1. Mg4GeSe4S (Cm, #8): GGA-PBEsol harmonic mean of the directional hole effective masses 0.208 m0, Hill shear modulus 43.16 GPa, VRH Young's modulus 106.5 GPa, highest Γ-point phonon frequency of the simulation cell 248.1 cm^-1, mixing enthalpy with respect to I4 Mg4GeS5 and I4 Mg4GeSe5 5.902 meV atom⁻¹, VRH Poisson's ratio 0.234
2. magnesium telluride (R3m, #160): GGA-PBEsol (remark: without LO-TO splitting) highest phonon wavenumber at q = 0 (without LO–TO splitting) 269 cm^-1
3. Ta2W4Mo (R-3m), -0.8% uniaxial strain along [0001]: GGA-PBEsol (remark: without LO-TO splitting) highest phonon wavenumber at q = 0 (without LO–TO splitting) 238 cm^-1
4. Cs3Br2Cl (Cmcm): r²SCAN ρ 3.517 g/cc, mean nearest-neighbour distance 3.574 Å, a-axis length 14.93 Å, unit cell dimension b 8.586 Å, lattice parameter c 8.752 Å, average distance between Cl and its 6 nearest neighbours 3.551 Å
5. CaZn3Al (I4mm, #107): HSE06 compression modulus 55 GPa
6. Heusler MnNi2Sb: r²SCAN (remark: without LO-TO splitting) highest phonon wavenumber at q = 0 (without LO–TO splitting) 201 cm^-1
7. MnHgS2 (P3m1, #156): GGA-PBEsol atomic volume 23 A^3/atom
8. ordered Zr0.5Ti0.5Se0.75S1.25 (Cm, #8): r2SCAN+D3(BJ) (remark: doubtful: the cell and its end members may not have kept one structure) mixing enthalpy with respect to P2/m ZrTiS4 and P2/m ZrTiSe4 8.468 meV atom⁻¹
9. Sc2MoB6 (P6/mmm, #191): LDA atomic volume 9 A^3/atom
10. LuScV2O8 (I-4): HSE06 (remark: without LO-TO splitting) highest phonon wavenumber at q = 0 (without LO–TO splitting) 870 cm^-1
11. InB3N3P (R3m, #160): PET-OMat-S (machine-learned potential) (remark: doubtful: the cell is unstable against strain in DFT) elastic constant C11 170.9 GPa, elastic constant C12 246.0 GPa, elastic constant C13 92.74 GPa, elastic constant C33 516.9 GPa, elastic constant C44 71.14 GPa
12. GePtO4 (I41md, #109): GGA-PBEsol formation energy per atom -1.2 eV atom⁻¹
13. digallium pentatelluride (Cmc21, #36): r2SCAN+rVV10 (remark: doubtful) harmonic mean of the directional hole effective masses 0.492 m0
14. CrAg8 (I4/mmm, #139): HSEsol total magnetic moment per atom 0.5 μB/atom
15. aluminium chloride (R-3, #148), 4.5 GPa: vdW-DF2 minimum optical phonon frequency ω_min at the Γ point (imaginary modes negative) 130.7 cm^-1
16. ordered Ga0.5Al0.5P0.5Sb0.5 (Pmm2, #25): r²SCAN minimum optical phonon frequency ω_min at the Γ point (imaginary modes negative) 84.60 cm^-1, mean κ_lat (T = 300 K) 31.26 W m⁻¹ K⁻¹, average lattice thermal conductivity of the isotopically pure crystal at 300 K 32.20 W m⁻¹ K⁻¹
17. PbSi4C (Imm2, #44), -3.6% [010] uniaxial strain, lateral dimensions fixed: r2SCAN+SOC (remark: doubtful) energy difference ΔE with respect to the unstrained lattice 14.03 meV atom⁻¹
18. β-molybdenum monoboride, under biaxial strain of +3.6% in the (100) plane: GGA-PBEsol (remark: without LO-TO splitting) highest phonon wavenumber at q = 0 (without LO–TO splitting) 620 cm^-1
19. LaCuO2 (P63/mmc): SevenNet-0 (machine-learned potential) atomic volume 18 A^3/atom; vs lab value: LaCuO2 (R-3m): volume 18.10 Å³/atom (diffraction)
20. Cu3Si (Pm-3m), on the lattice of Ni3Si: GGA-PBEsol electrical resistivity at 300 K 3 μΩ-cm; vs lab value: Cu3Si (phase not stated): resistivity 53 μΩ cm (film, 293 K)
21. HfPdPtAu (F222, #22): r2SCAN+SOC average DOS within approximately ±0.4 eV of the Fermi level 0.286 states/eV per atom
22. MgLa2Zn3Al4 (P-4m2): LDA atomic volume 20 A^3/atom
23. KScSTe (R3m, #160): r²SCAN a-axis length 4.045 Å, lattice parameter c 23.24 Å, ρ 3.686 g/cc, mean nearest-neighbour distance 2.861 Å, average distance between S and its 3 nearest neighbours 2.668 Å
24. Cu3N (Pm-3m), +3% uniaxial strain along [111]: GGA-PBEsol (remark: without LO-TO splitting) highest phonon wavenumber at q = 0 (without LO–TO splitting) 685 cm^-1; vs lab value: Cu3N (cubic anti-ReO3, Pm-3m): highest zone-centre phonon 629.1 cm⁻¹ (film, FTIR reflectivity and transmissivity)
25. MgHfCu4 (F-43m, #216): PET-MAD-S 1.6 (machine-learned potential) compression modulus 126 GPa
26. Li3PS4 (P-43m): GGA-PBEsol formation energy per atom -1.0 eV atom⁻¹
27. CdZn2Se2Te (P3m1, #156): GGA-PBEsol formation energy per atom -0.5 eV atom⁻¹
28. LiCa2BiO (P4/mmm, #123): GGA-PBEsol Hill shear modulus 45.58 GPa, VRH Young's modulus 108.0 GPa, elastic constant C11 119.6 GPa, elastic constant C12 28.20 GPa, elastic constant C13 32.97 GPa
29. MoGa3 (Pm-3m, #221): r²SCAN calculated band gap 0.0 eV
30. La2CdAl7 (P4mm, #99): GGA-PBEsol elastic constant C44 36.67 GPa, VRH Poisson's ratio 0.314, longitudinal sound velocity vl (polycrystalline) 5.002 km s⁻¹, transverse sound velocity vt of the polycrystalline aggregate 2.606 km s⁻¹, elastic Debye temperature θD 313.9 K
31. TiSn2Se6 (P-31m, #162): rVV10 compression modulus 38 GPa
32. CaRhN (P4/mmm, #123): optB88-vdW elastic constant C13 57.61 GPa, elastic constant C33 586.7 GPa, elastic constant C44 32.87 GPa, direction-averaged Drude plasma frequency 5.657 eV, ωp (basal plane) 2.771 eV, c-axis unscreened plasma energy 8.981 eV